formula & space group & case & theory & remark & magnetic moment per atom [Bohr magnetons per atom] & experiment \\
\hline
GdMoO$_4$F & P2$_1$/c, No. 14 & - & PBE+U & - & 1.0 & - \\
rutile MoO$_2$ & - & - & revPBE & - & 0.7 & - \\
CaLu$_2$Co$_3$Ga$_8$ & Immm, No. 71 & - & GGA-PBE & - & 0.0 & - \\
orthorhombic GdScO$_3$ & - & - & HSEsol & - & 1.4 & - \\
Cu$_5$CdVO$_6$ & Cc, No. 9 & - & r2SCAN meta-GGA & - & 0.0 & - \\
CoAl & R$\bar{3}$m, No. 166 & ferromagnetically ordered & rSCAN & - & 0.5 & - \\
Cs$_3$Cr$_5$O$_9$ & P31m, No. 157 & - & r2SCAN meta-GGA & - & 0.9 & - \\
Fe$_3$Co$_2$Ni & Cmmm, No. 65 & - & GGA-PBE & - & 2.1 & - \\
NiPd & P4mm, No. 99 & - & DFT-LDA & - & 0.5 & - \\
VPtS$_2$Se$_2$ & P$\bar{3}$m1, No. 164 & - & WC & - & 0.2 & - \\
Ba$_4$FeVO$_8$ & Cmmm, No. 65 & - & r2SCAN meta-GGA & - & 0.0 & - \\
SrV$_2$P$_4$O$_{14}$ & P$\bar{1}$, No. 2 & - & GGA-PBEsol & - & 0.2 & - \\
CaCoSO & Cmcm, No. 63 & - & GGA-PBE & - & 0.7 & - \\
ScBi$_2$FeO$_6$ & R3, No. 146 & [11$\bar{2}$0], [0001] shear strain component = +6.75% & r²SCAN+rVV10 & not the ground state & 0.5 & - \\
TaWCo$_6$ & P$\bar{6}$m2, No. 187 & - & GGA-PBE & - & 0.2 & - \\
VSnSe$_4$ & - & two-dimensional (2D) nanosheet, uniaxial strain of -1% in the sheet plane, transverse to the shortest primitive vector & GGA-PBEsol & doubtful & 0.1 & - \\
CsBa$_2$Co$_2$F$_9$ & R3m, No. 160 & - & PBE+U & - & 0.0 & - \\
hcp Co & P6$_3$/mmc, No. 194 & - & GGA-PBE & - & 1.6 & saturation moment per atom 1.7 μB (hcp) \\
B2 CoFe & - & - & DFT-LDA & - & 2.2 & saturation moment per atom 2.35 μB (CuZn type, 0 K, ordered state) \\
rutile-type CrO$_2$ & - & under biaxial strain of -2.4% in the (110) plane, other dimensions fixed & GGA-PBE & - & 0.7 & unstrained CrO2 (P42/mnm): saturation moment per atom 0.653 μB (powder) \\
FeNiF$_4$ & Cmmm, No. 65 & - & GGA-PBE & - & 0.4 & - \\
CuAuReCl6 & R3 & - & rSCAN & - & 0.3 & - \\
LaCo$_2$As$_2$ & I4/mmm, No. 139 & - & GGA-PBEsol & - & 0.3 & saturation moment per atom 0.2 μB (single crystal, 2 K, magnetization against field) \\
RuCo3GeSi3 & R3 & at 7.5 GPa & GGA-PBE & - & 0.1 & - \\